Simulation summary

La2Au2AlInGa4 (space group Pmm2), 2 + 2 superlattice by MACE-MPA-0 (machine-learned potential) => cell volume per atom 22 Å3/atom
YRh (space group P63/mmc) by r2SCAN => cell volume per atom 22 Å3/atom; vs measured: YRh (Pm-3m): volume 19.77 Å³/atom (diffraction)
Ti3Ge (space group Pm-3n) by PBEsol => cell volume per atom 15 Å3/atom
KZrO3 (space group C2/m) by PBEsol => cell volume per atom 14 Å3/atom
Co2FeAl (space group Fm-3m) by PBEsol => cell volume per atom 11 Å3/atom
MgZrNi4 (space group F-43m) by PBEsol => cell volume per atom 13 Å3/atom
Hf2Fe2Ir2AlGa (space group P-4m2), m/n superlattice, m = 1, n = 1 by PET-OMat-S (machine-learned potential) => cell volume per atom 15 Å3/atom
MnPtSe2S2 (space group Cm), m/n superlattice, m = 1, n = 1 by rev-vdW-DF2 => cell volume per atom 19 Å3/atom
ordered AlSb0.5As0.5 (space group P-6m2), m/n superlattice, m = 3, n = 3 by PET-OMAD-S (machine-learned potential) => cell volume per atom 20 Å3/atom
ScCu2 (space group Imma) by r2SCAN => cell volume per atom 15 Å3/atom
InGaPSb (space group P2221) by PBEsol => cell volume per atom 27 Å3/atom
niobium diboride (space group R-3m) by r2SCAN => cell volume per atom 10 Å3/atom